{"formula": "(112)-oriented CuPt2Sr2 surface", "sg": "Immm", "xc": "RPA, on RPBE's structures", "hydrogen adsorption energy in the random phase approximation [eV]": -0.60}
{"formula": "Sr5Ba2B4S13", "sg": "C2/c", "xc": "r2SCAN+rVV10", "net magnetic moment μ [μB/atom]": 0.00}
{"formula": "ZrCa4N4", "sg": "P-1", "xc": "HSE06", "calculated energy band gap [eV]": 2.17}
{"formula": "SrGeSe2", "sg": "Pmc21", "xc": "HSE06", "calculated direct gap Eg^dir [eV]": 1.23, "calculated energy gap including spin-orbit interaction [eV]": 1.11}
{"formula": "Fe8AsO32P7", "sg": "P1", "xc": "r2SCAN+U", "mean atomic volume [Å³/atom]": 15.9}
{"formula": "Mn3Ta", "sg": "P3m1", "xc": "PBEsol", "max. atomic moment [Bohr magnetons]": 2.78, "saturation magnetization [T]": 0.00, "magnitude of the spin polarisation P at the Fermi energy [%]": 0.00, "min(E_non-FM) − EFM [meV per magnetic atom]": -63}
{"formula": "ZnAg4Si2S7", "sg": "Cc", "xc": "HSE06", "formation energy from the elements [eV per atom]": -0.55}
{"formula": "W3Cr5", "sg": "Amm2", "case": "(113) surface, no spin", "xc": "PBEsol", "surface energy [J/m2]": 3.59}
{"formula": "pre-perovskite TiPbO3", "case": "neutral vacancy on the oxygen sublattice", "xc": "r²SCAN", "change in net spin moment caused by a single vacancy [Bohr magnetons]": 0.00}
{"formula": "(011)-oriented ordered Sn0.75Ge0.25O2 surface", "sg": "Immm", "xc": "r²SCAN", "surface energy [J/m2]": 1.35}
{"formula": "Al3CuAs2Se2", "sg": "P-4m2", "xc": "HSE06", "mean atomic volume [Å³/atom]": 22.4}
{"formula": "NdGaSb2", "sg": "I-42d", "xc": "HSE06", "formation energy from the elements [eV per atom]": -0.78}
{"formula": "(201)-oriented Au5Ag2 surface", "sg": "C2/c", "xc": "r²SCAN", "surface energy [J/m2]": 0.87}
{"formula": "BaCe2O4", "sg": "Pnma", "case": "(001) surface", "xc": "r²SCAN", "Ead (intact NH3, r2SCAN) [eV]": -0.79}
{"formula": "MnMgTe2", "sg": "R3m", "xc": "r2SCAN+rVV10", "shear modulus G [GPa]": 12, "Young's modulus [GPa]": 34}
{"formula": "LiSiB", "sg": "F-43m", "case": "(110) surface", "xc": "r2SCAN+rVV10", "surface energy [J/m2]": 1.92}
{"formula": "(001)-oriented VScGe surface", "sg": "I4/mmm", "xc": "r2SCAN+rVV10", "WF [eV]": 3.15}
{"formula": "Mo2FeNaO8", "sg": "C2/c", "xc": "r2SCAN+U", "mean atomic volume [Å³/atom]": 14.8}
{"formula": "BiSbO4", "sg": "P21/c", "xc": "r2SCAN+rVV10", "K0 [GPa]": 95}
{"formula": "half-Heusler ScPtSb", "sg": "F-43m", "xc": "r2SCAN+rVV10", "electron effective mass for density of states calculations [m₀]": 2.80, "hole density-of-states effective mass [m₀]": 1.27, "minimum energy separation to the next conduction band for states near the CBM [eV]": 0.79, "electron effective mass in the lightest direction [m₀]": 1.06, "heaviest principal electron mass [m₀]": 1.06, "magnitude of the exchange splitting of the conduction band edge [eV]": 0.00}
{"formula": "BaS4O13", "sg": "C2/c", "xc": "PBE0", "calculated energy band gap [eV]": 7.92}
{"formula": "Ta2TlS4", "sg": "P-6m2", "xc": "r2SCAN+rVV10", "formation energy from the elements [eV per atom]": -1.15}
{"formula": "zincblende ZnS", "xc": "r2SCANh", "mean atomic volume [Å³/atom]": 19.6, "expt.": "volume = 19.09 Å³/atom (diffraction)"}
{"formula": "Li5Sr2Pd5", "sg": "Pmmm", "case": "interstitial Si", "xc": "r²SCAN", "ΔM_tot of the cell on adding one Si atom [Bohr magnetons]": 0.00}